{"compound": "CSi9", "space_group": "#8", "system": "under uniaxial strain of -3.6% in the [001] direction", "method": "GFN1-xTB (tight binding)", "volume per atom [A^3/atom]": 19.0}
{"compound": "Ga2AlAsSb2", "space_group": "#156", "system": "(0001) in-plane biaxial strain of +1%", "method": "SevenNet-l3i5 (machine-learned potential)", "volume per atom [A^3/atom]": 28.2}
{"compound": "SnGeTe2", "space_group": "Pmn21", "system": "+0.8% biaxial strain in the (010) plane", "method": "rVV10", "volume per atom [A^3/atom]": 32.4}
{"compound": "cubic CsCaBr3", "method": "r2SCAN meta-GGA", "volume per atom [A^3/atom]": 37.3}
{"compound": "ordered ZnS0.75Se0.25", "space_group": "#156", "method": "DFT (PBE)", "volume per atom [A^3/atom]": 21.0}
{"compound": "α-quartz SiO2", "system": "(0001) in-plane biaxial strain of -1.5%", "method": "DFT (PBE)", "volume per atom [A^3/atom]": 13.1, "measured": "unstrained SiO2 (P3121): volume = 12.58 Å³/atom (diffraction)"}
{"compound": "Cs2NaAlCl6", "space_group": "#225", "method": "DFT (PBE)", "volume per atom [A^3/atom]": 28.4}
{"compound": "BaB2ZrO6", "space_group": "R-3", "system": "-3% biaxial strain in the (0001) plane", "method": "PET-OMAD-S+D3(BJ) (machine-learned potential)", "volume per atom [A^3/atom]": 12.6, "measured": "unstrained BaB2ZrO6 (R3c): volume = 13.07 Å³/atom (diffraction)"}
{"compound": "ordered Sc0.8In0.2N", "space_group": "#166", "system": "under uniaxial strain of +1.5% in the [11-20] direction", "method": "r2SCAN meta-GGA", "volume per atom [A^3/atom]": 11.8}
{"compound": "Eu2RuSi3", "space_group": "P6/mmm", "method": "PBE+U", "volume per atom [A^3/atom]": 22.2}
{"compound": "ZnSnN2", "space_group": "P-6m2", "method": "r²SCAN+D3(BJ)", "volume per atom [A^3/atom]": 14.6}
{"compound": "Ca2BiTaO6", "space_group": "P4/mmm", "method": "r2SCAN meta-GGA", "volume per atom [A^3/atom]": 14.9}
{"compound": "Ca6SnBiN2", "space_group": "#225", "method": "AM05", "volume per atom [A^3/atom]": 22.9}
{"compound": "NbP", "space_group": "P63/mmc", "method": "DFT (PBE)", "volume per atom [A^3/atom]": 15.9}
{"compound": "Mg2HgSe2S", "space_group": "Cmc21", "method": "DFT (PBEsol)", "volume per atom [A^3/atom]": 25.8}
{"compound": "BaHfNi4Al6", "space_group": "#191", "system": "under uniaxial strain of -3% in the [1-100] direction", "method": "DFT (PBEsol)", "volume per atom [A^3/atom]": 15.7}